DFT results

At the r2SCAN level, NaW2SbO8 (P1) shows a density ρ of 6.47 g/cm3, a ΔE vs. competing phases of 44 meV per atom and an E_coh per atom of 5.63 eV/atom.

At the r2SCAN level, ZnGa3ON3 (R3m) shows a density ρ of 5.99 g/cm3, a ΔE vs. competing phases of 13 meV per atom and an E_coh per atom of 4.26 eV/atom.

At the r2SCAN, of the electrons alone, at long wavelengths level, lanthanum oxytelluride (La2O2Te) (P-3m1) shows a Δn of 0.034 and a refractive index (RI) of 2.424.

At the r2SCAN level, Cs3AlO3 (P21/c) shows a density ρ of 4.75 g/cm3, a ΔE vs. competing phases of -9 meV per atom and an E_coh per atom of 4.11 eV/atom.

At the r2SCAN level, BaC2 (Cmce) shows a Raman scattering efficiency of the strongest peak above 50 cm⁻¹ of 463.7 10⁻⁹ per cm and steradian, a total Raman efficiency S_tot for shifts above 50 cm⁻¹ without LO lines of 1072.6 10⁻⁹ per cm and steradian, a strongest-peak-to-total Raman area ratio A_peak/A_total of 43 % and a frequency of the highest optical mode at q = 0 neglecting LO–TO splitting of 1892 1/cm. When BaC2 (I4/mmm) is measured, the highest zone-centre phonon is 1832 cm⁻¹ (powder).

According to evGW0, GeSi2O6 (C2) has a computed bandgap energy of 8.38 eV.

At the r2SCAN+rVV10 level, InSnAsSe (P3m1) shows a net magnetic moment μ of 0.00 Bohr magnetons per atom.

At the r2SCAN level, Sr2AlNbO6 (Fm-3m) (temperature: 300, grain: 20) shows a κ_ph ∥ c (300 K, BTE, r2SCAN) of 8.89 W/m·K.